Crystal & Symmetry & Case & Functional & Remark & Result & expt. \\
\hline
ordered InSbS$_{0.5}$Te$_{2.5}$ & - & isolated sheet & DFT (PBE) & doubtful & EA 4.81 eV & - \\
La2ZrN2S2 & P-6m2 & - & r2SCAN meta-GGA & - & formation energy per atom -1.67 eV per atom & - \\
orthorhombic Hf$_2$CTa & Imm2 & - & LAK & doubtful: it includes the strain energy of another functional's geometry & formation energy per atom -0.09 eV per atom & - \\
K3CuMnO4 & Cmcm & - & r2SCAN meta-GGA & - & max. atomic spin moment m$_s$ 3.610 Bohr magnetons & - \\
Ru2Cu3Al3 & P-6m2 & - & MACE-MPA-0 (machine-learned potential) & - & formation energy per atom -0.15 eV per atom & - \\
tetragonal ordered InAs$_{0.5}$Sb$_{0.5}$ & P-4m2 & - & DFT (PBE) & - & volume 33.0 Å3/atom & - \\
cubic FeLaO$_3$ & Pm-3m & - & MACE-MPA-0 (machine-learned potential) & - & volume 12.3 Å3/atom & FeLaO3 (Pnma): volume 12.10 Å³/atom (50 K, diffraction) \\
TaNbO5 & Pmc21 & +1.5% biaxial strain in the (010) plane & RPBE & - & average electron effective mass 0.78 m0 & - \\
monoclinic ordered Mg$_{0.5}$Zn$_{0.5}$O & Cm & - & DFT (PBE) & - & volume 9.9 Å3/atom & - \\
Ti2NbTa2C5 & R3m & -2% uniaxial strain along [0001] & DFT (PBEsol) & - & D(E) averaged from about 0.2 eV below to about 0.2 eV above E$_F$ 0.320 states/eV per atom; E$_{strained}$ − E$_{unstrained}$ 6.355 meV per atom; applied uniaxial stress (σ > 0 for tension) -9.457 GPa & - \\
In2PAs & Pmn21 & - & GFN1-xTB (tight binding) & - & volume 27.2 Å3/atom & - \\
monoclinic ordered Sn$_{0.3125}$Ge$_{0.0625}$Si$_{0.625}$ & P2 & +2% isotropic strain within the (100) plane & DFT (PBEsol) & - & volume 24.8 Å3/atom & - \\
monoclinic ordered InTe$_{0.5}$Se$_{0.5}$ & Cm & - & r²SCAN+D3(BJ) & - & volume 32.9 Å3/atom & - \\
trigonal Al$_4$GaInN$_6$ & P3m1 & +2.4% isotropic strain within the (11-20) plane & HSE06@PBE & - & calculated smallest valence-to-conduction band gap at the same k-point 2.253 eV & - \\
rutile VO$_2$ & P4$_2$/mnm & - & DFT (PBEsol) & - & formation energy per atom -2.44 eV per atom & formation enthalpy -713 kJ/mol (tetragonal) \\
W3MoGe3Si5 & P4mm & - & DFT (PBE) & - & D(E) averaged from about 0.4 eV below to about 0.4 eV above E$_F$ 0.166 states/eV per atom & - \\
monoclinic BiSbTe$_3$ & C2/m & - & PBE+D3 & doubtful & D(E) averaged from about 0.2 eV below to about 0.2 eV above E$_F$ 0.044 states/eV per atom & - \\
rhombohedral CdCaF$_4$ & R-3m & +2.25% (10-10) biaxial strain, out-of-plane dimension fixed & HSE06@PBE & - & calculated band gap 6.04 eV & - \\
monoclinic CuInO & P2/c & - & MACE-MPA-0 (machine-learned potential) & doubtful: it relaxed to a cell whose proportions differ from the given one's by over 8% & formation energy per atom -0.57 eV per atom & - \\
AgHg2GaS4 & Pmn21 & - & DFT (PBEsol) & - & hole effective mass m$_h$* harmonically averaged over directions 0.166 m0 & - \\
2H-SnS2 & P-3m1 & +2% uniaxial strain along [1-100], other dimensions held & DFT-LDA & - & calculated smallest valence-to-conduction band gap at the same k-point 1.264 eV & unstrained SnS2 (CdI2 type, P-3m1): smallest direct gap 2.88 eV (single crystal, forbidden direct transitions, optical absorption) \\
trigonal Mg$_2$GeO$_4$ & P-3m1 & - & rigid-ion Morse (force field) & - & volume 11.4 Å3/atom & Mg2GeO4 (Fd-3m): volume 10.01 Å³/atom (diffraction) \\
orthorhombic NiCoB$_2$ & Amm2 & - & revPBE & - & D(E) averaged from about 0.2 eV below to about 0.2 eV above E$_F$ 0.512 states/eV per atom; avg. Fermi velocity v$_F$ 3.381 10⁵ m/s & - \\
orthorhombic VCoAs$_2$ & Pmn2$_1$ & - & MACE-MPA-0 (machine-learned potential) & - & K$_0$ 129 GPa & - \\